Computed values

Within GW (G0W0@PBE), SnGe3TeSe3 in Pm (+2.4% biaxial strain in the (001) plane) is found to have a calculated Eg of 1.05 eV.

Measurements on SrHfO3 (Pnma) find a band gap of 6.1 eV (film, spectroscopic ellipsometry). Within PBE0@PBE, orthorhombic perovskite SrHfO3 in Pnma is found to have a calculated Eg of 6.79 eV.

Experimentally, YTaO4 (phase not stated) has an optical gap of 5.2 eV (luminescence excitation spectrum). Within PBE0@PBE, YTaO4 in P-4m2 is found to have a calculated Eg of 5.06 eV.

Within vdW-DF-C09, cubic BaMoO3 ((110) plane strained biaxially by +2%, remaining dimensions unchanged) is found to have a calculated Eg of 0.00 eV.

When unstrained C (diamond, Fd-3m) is measured, the band gap is 5.5 eV (298 K). rhombohedral graphite (C) in R-3m (+2% biaxial strain in the (0001) plane, other dimensions held) was studied in r2SCAN+rVV10, where its calculated Eg equals 0.00 eV.

Ga6Al2P7As in P3m1 was studied in HSE06@PBE, where its calculated Eg equals 2.01 eV.

LaYAl2O6 in Imm2 ((001)-plane biaxial strain: +1.5%) was studied in HSE06@PBE, where its calculated Eg equals 6.13 eV.

PbSnBr2I2 in Pm was studied in r2SCAN, where its calculated Eg equals 2.08 eV.

Within r2SCAN, In2Ag3Bi2 in C2/m (on the lattice of In2Ag3Sn2) is found to have a calculated Eg of 0.00 eV.

Al4NP2Sb in P-4m2 was studied in PW91 (remark: doubtful: the gap is so narrow that the bands may be crossed or inverted), where its calculated Eg equals 0.14 eV.

Within PBE, Cs2SnPbCl6 in P4/mmm ((001) plane strained biaxially by +2%, remaining dimensions unchanged) is found to have a calculated Eg of 1.43 eV.

Ta3Si5 in P4/mmm (fixed Ta3Ge5 cell) was studied in MS2, where its calculated Eg equals 0.00 eV.

Within SCAN, HfSi3O8 in P3m1 is found to have a calculated Eg of 5.03 eV.

ordered Sn0.375Si0.625 in P-43m was studied in GW (G0W0@PBEsol), where its calculated Eg equals 0.82 eV.

HfZr2TiO8 in Cmm2 (-4.5% biaxial strain in the (001) plane) was studied in GW (G0W0@PBEsol), where its calculated Eg equals 4.58 eV.

Within HSE06@PBE, PbSi3C4 in Cm (fixed SnSi3C4 cell) is found to have a calculated Eg of 2.54 eV.